TiSiC$_{2}$ (P3m1, #156), +2% equibiaxial strain in (0001) by DFT-PBEsol → static dielectric constant κ 20
WMo$_{3}$Ir$_{2}$Pt$_{2}$ (Pmm2, #25), +2.4% strain applied along the [010] axis by DFT-PBEsol → calculated VBM–CBM gap 0.0 eV
Ti$_{3}$C$_{2}$Ge MAX phase, -0.8% equibiaxial strain in (0001) by DFT-PBEsol (remark: doubtful: the average over energy may be far from the value at the Fermi level itself, and can even change the other way) → electronic density of states near the Fermi level (within about 0.4 eV) 0.309 states/eV per atom
SnC3O8 (C2) by SevenNet-l3i5+D3(BJ) (machine-learned potential) → cell volume per atom 10 Å3/atom
wurtzite boron nitride, +1.5% strain applied along the [0001] axis by DFT-PBE → calculated direct band gap 7.999 eV [observed: BN (hexagonal (layered), P63/mmc): smallest direct gap 6.42 eV (film, 300 K, photocurrent excitation spectroscopy)]
ordered TiS$_{1.5}$Se$_{0.5}$ (P$\bar{3}$m1, #164), at the lattice parameters of Hf$_{2}$S$_{3}$Se by DFT (LDA) (remark: doubtful: the gap is so narrow that the bands may be crossed or inverted) → calculated direct band gap 0.062 eV
ordered In$_{0.75}$Al$_{0.25}$N (Pm, #6), -2% strain applied along the [100] axis by DFT (r2SCAN) → harmonic mean of the directional hole effective masses 0.310 m0, strain energy per atom 4.008 meV atom⁻¹, uniaxial stress σ (positive in tension) -4.282 GPa
Hg2OI (C2/c) by PBE+D3(BJ) → d$_{min}$(O–first shell) 2.140 Å, maximum first-shell bond length around oxygen 2.168 Å
ordered Sn$_{1.5}$Ge$_{1.5}$N$_{4}$ (Pm, #6) by BLYP → electron effective mass m* 0.17 m0
Ga$_{3}$Al$_{2}$P$_{3}$As$_{2}$ (R3m, #160) by MACE-MPA-0 (machine-learned potential) → formation energy per atom -0.5 eV/atom
ordered W$_{0.5}$Mo$_{0.5}$Al$_{5}$ (P312, #149), +2% equibiaxial strain in (0001) by DFT-PBE → strain perpendicular to the (0001) plane -0.850 %
NbPtTe$_{4}$ (P2/m, #10) by PBE+D3(BJ) → formation energy per atom -0.2 eV/atom
GeSe, sheet, +0.75% biaxial strain in its plane by DFT (LDA) → E$_{vac}$ − E$_{VBM}$ 5.1 eV
RhCuAl$_{4}$ (P4/mmm, #123), 9 GPa by DFT (LDA) → electronic density of states near the Fermi level (within about 0.2 eV) 0.433 states/eV per atom
fcc titanium by EAM (force field) → bulk modulus K 99 GPa [observed: Ti (P63/mmc): bulk modulus 107.3 GPa (300 K)]
WSSe (P$\bar{3}$m1, #164) by GFN1-xTB (tight binding) (remark: without LO-TO splitting) → highest optical phonon frequency at Γ 426 cm-1 [observed: WSSe (Janus 2H-type monolayer, P3m1): highest zone-centre phonon 423 cm⁻¹ (monolayer, 10 K, Raman)]
spinel LiTi$_{2}$O$_{4}$ (Fd$\bar{3}$m, #227) by DFT-PBEsol → cell volume per atom 10 Å3/atom [observed: volume 10.55 Å³/atom (diffraction)]
manganese bismuth (MnBi) (P6$_{3}$/mmc, #194), +1.2% equibiaxial strain in (0001) by DFT-PBEsol → calculated VBM–CBM gap 0.0 eV [observed: unstrained MnBi (low-temperature phase, NiAs type, P63/mmc): band gap 0 eV (metallic, no gap)]
Ni2SSe (P3m1) by SevenNet-0 (machine-learned potential) → formation energy per atom -0.3 eV/atom
SnGeO4 (Cmmm) by DFT-PBE → cell volume per atom 11 Å3/atom
InGa$_{2}$AlP$_{4}$ (Cm, #8) by DFT (LDA) → formation energy per atom -0.4 eV/atom
cubic SrHfO3 (Pm-3m) by BLYP → electron effective mass m* 0.51 m0
Pb2TiMnO6 (P4/mmm), -2% biaxial strain in the (001) plane by MACE-MPA-0 (machine-learned potential) → strain energy per atom 8.915 meV atom⁻¹, ⟨σ$_{∥}$⟩ (tension positive) -5.954 GPa
MgCdCu$_{2}$O$_{4}$ (P4mm, #99) by DFT (r2SCAN) → cell length a 3.902 Å, crystallographic density D$_{x}$ 5.108 g/cc, average nearest-neighbor distance ⟨d$_{NN}$⟩ 1.991 Å